PBEsol run on ordered FeCo2In0.5Al0.5 (R-3m, no. 166) (remark: doubtful: the average over energy may be far from the value at the Fermi level itself, and can even change the other way) finished: density of states within about 0.4 eV of the Fermi energy = 0.515 states/eV per atom, DOS spin polarization near E_F = -13.91 %
PBEsol run on BiSb3 (R3m), (11-20) surface, 6.6 Å film finished: electron affinity = 4.41 eV
PBEsol run on CsCNS (Pnma), (100) surface, 4.1 Å film finished: electron affinity = 1.58 eV
PBE run on InBr3 (indium(III) bromide) (C2/m, no. 12), nanosheet, 2-layer stack finished: electron affinity = 4.41 eV
PW91 run on MoC (P63/mmc), (10-10) surface, 10.0 Å film (remark: doubtful: it includes the strain energy of another functional's geometry) finished: surface energy γ = 2.15 J m-2
PBEsol+D3(BJ)+SOC run on Janus SnSSe (P3m1), sheet, 2 layers finished: computed smallest valence-to-conduction band gap at the same k-point = 1.131 eV
PBE run on ordered Sn0.5Si0.5O2(1 0 0) slab (P-42_1m, no. 113), slab thickness = 4.5 Å finished: electron affinity = 5.40 eV
PBEsol run on Pb2ZrTiO6 (P4mm) finished: lattice parameter a = 5.634 Å, unit-cell parameter c = 4.264 Å, crystal density = 7.968 g/cc, ⟨d_NN⟩ = 2.038 Å, average distance from Pb to its 8 nearest neighbors = 2.691 Å
r2SCAN run on Zn2Al3 (P-1) finished: density of states within about 0.4 eV of the Fermi energy = 0.328 states/eV per atom
PET-OMAD-S+D3(BJ) (machine-learned potential) run on ordered Sn0.5Ge0.5Bi2Te4 (Cm, no. 8), nanosheet, 2-layer stack finished: cleavage energy E_cl = 0.78 J m-2
vdW-DF-C09 run on Ge2Al2S5 (P-3m1, no. 164), nanosheet, 2-layer stack (remark: doubtful) finished: density of states within about 0.2 eV of the Fermi energy = 0.041 states/eV per atom
PBE run on Fe3Co2Ni(1 1 0) slab (P4/mmm, no. 123), slab thickness = 4.1 Å finished: vacuum work function = 4.73 eV
HSE06@PBE run on ordered AgAl0.75In0.25Te2 (C2, no. 5) finished: computed electronic band gap = 1.64 eV
r²SCAN+SOC run on ThAg2 (P6/mmm, no. 191) finished: average Fermi velocity = 4.487 10⁵ m/s
PBEsol run on ordered Zr0.5Ti0.5O2 (P2_1/m, no. 11) finished: computed electronic band gap = 3.44 eV [measured: Zr0.5Ti0.5O2 (alloy, Pbcn): band gap 3.65 eV (diffuse reflectance at room temperature)]
SevenNet-l3i5 (machine-learned potential) run on Mg4Cd3O7 (C2/m, no. 12) finished: mean atomic volume = 11.5 Å³ per atom